Zr2Sc2CsN5 [R-3m] / r²SCAN / atomic volume 14 A^3/atom
HfYN2 [R-3m] / r²SCAN / atomic volume 13 A^3/atom
Ti30WMo6N39 [P3] / r²SCAN / atomic volume 10 A^3/atom
MgLaSrAsO6 [P2_1/m], no spin / r²SCAN / atomic volume 12 A^3/atom
Ru4Ta4HfMg5Na2 [P4mm] / r²SCAN / atomic volume 20 A^3/atom
NbRbO3 [P4_2/m] / r²SCAN / atomic volume 17 A^3/atom; vs experiment: NbRbO3 (P-1): volume 17.24 Å³/atom (diffraction)
pyrite-type Bi2Pt [Pa-3], no spin / r2SCAN+rVV10 / atomic volume 26 A^3/atom; vs experiment: Bi2Pt (Pa-3): volume 25.09 Å³/atom (diffraction)
Ru2RbO6 [P-31m] / r²SCAN / atomic volume 16 A^3/atom
ordered RbNa0.25Li0.75O [P-42m] / r²SCAN / atomic volume 16 A^3/atom
Ti5ON4 [Immm] / r²SCAN / atomic volume 10 A^3/atom
Bi2Ca9Te6 [P2_1/c] / r2SCAN+rVV10 / atomic volume 33 A^3/atom
Zr5N6 [R-3m] / r²SCAN / atomic volume 12 A^3/atom
MnFeNiSi [F-43m] / r²SCAN / atomic volume 11 A^3/atom
NiMoP8 [P-31c] / r²SCAN / atomic volume 15 A^3/atom; vs experiment: volume 14.63 Å³/atom (diffraction)
BiGa24In8P31 [Cm] / r2SCANh / atomic volume 22 A^3/atom
Ca6SbB2O6As [P-3m1] / r²SCAN / atomic volume 18 A^3/atom
YLa2O4 [R-3m] / r²SCAN / atomic volume 16 A^3/atom
Sr12Tl11LiBr24Cl12 [Cm] / r2SCAN+rVV10 / atomic volume 33 A^3/atom
Hf2Sc6N7 [P-3m1] / r²SCAN / atomic volume 12 A^3/atom
NiMgSiO4 [Imma] / HSE06 / atomic volume 9 A^3/atom
AuCu4Sc [F-43m] / r²SCAN / atomic volume 14 A^3/atom
Ag2Ba5As2S [C2/m] / r2SCAN+rVV10 / atomic volume 37 A^3/atom
Y6Al3O [Cmc21] / r²SCAN / atomic volume 26 A^3/atom
LaAg2In [Fm-3m] / PBEsol / atomic volume 22 A^3/atom; vs experiment: volume 22.90 Å³/atom (diffraction)
Rb2(SH)(SeH) [Pm] / HSE06 / atomic volume 29 A^3/atom
NiAs-type TiSb [P6_3/mmc] / r2SCAN+rVV10 / atomic volume 22 A^3/atom; vs experiment: volume 22.91 Å³/atom (diffraction)
PdZrTe [P4/nmm] / PBEsol / atomic volume 21 A^3/atom
Zr2O3Te [P2_1/c] / r2SCAN+rVV10 / atomic volume 16 A^3/atom
MoV2TiO10 [P4] / r2SCAN+U / atomic volume 13 A^3/atom
Al5BeIr8Cs2Ge2 [I4/mmm] / r2SCAN+rVV10 / atomic volume 18 A^3/atom
BiLaSr3Se3 [I-43m] / r²SCAN / atomic volume 33 A^3/atom
AuNb3 [P4/nmm] / r²SCAN / atomic volume 18 A^3/atom; vs experiment: AuNb3 (Pm-3n): volume 17.73 Å³/atom (diffraction)